crystal & space group & system & lab value & theory & remark & magnetic moment per atom [μB/atom] \\
\hline
HfZr2VN4 & Pmmm & on the lattice of HfZr2NbN4 & - & PBEsol & - & 0.15 \\
B2 NiMn & Pm-3m & +3% uniaxial strain along [001] & - & r²SCAN & - & 2.38 \\
MnTe2 & P-3m1 & on the lattice of VTe2 & - & LDA & - & 0.71 \\
Ga2GdIr2 & I4/mmm & +1% uniaxial strain along [001] & - & r²SCAN & - & 1.45 \\
GaMn6Si3Sn2 & Cmmm & at 8 GPa & - & PBEsol & - & 0.50 \\
rhombohedral BiFeO3 & - & -3% biaxial strain in the (0001) plane, other dimensions held & BiFeO3 (perovskite): saturation moment per atom 0.01 μB (in a saturating field, 5 K, weak ferromagnetism of canted antiferromagnet, epitaxial film, SQUID magnetometry) & PBEsol & - & 0.00 \\
Cr2FeAl & Pmmm & -2.4% biaxial strain in the (001) plane & - & PBEsol & - & 0.00 \\
Fe2NiPt3 & C2/m & - & - & HSE06 & - & 1.55 \\
MnFeZn4 & P4/mmm & +1.6% uniaxial strain along [100] & - & vdW-DF & - & 0.89 \\
CoI6Pb2 & C2/m & - & - & r²SCAN & - & 0.33 \\
F2Fe2OPb2S2 & I4/mmm & -3% biaxial strain in the (001) plane, other dimensions held & - & r²SCAN & - & 0.89 \\
FeO & Cmc2_1 & on the lattice of MnO & - & HSE12s & doubtful: it relaxed to a cell whose proportions differ from the given one's by over 8% & 0.00 \\
AgPd5V2 & I4/mmm & - & - & LDA & not the ground state & 0.42 \\
Co4FeNi & P3m1 & - & - & HSE06 & - & 1.95 \\
GdTaO4 & P2/c & +1% biaxial strain in the (001) plane & unstrained GdTaO4 (C2/c): saturation moment per atom 1.147 μB (powder, saturating magnetisation at 2 K and 9 T) & PBEsol & - & 1.17 \\
Cd3NiO4 & Pmmm & - & - & MS-PBEl & - & 0.00 \\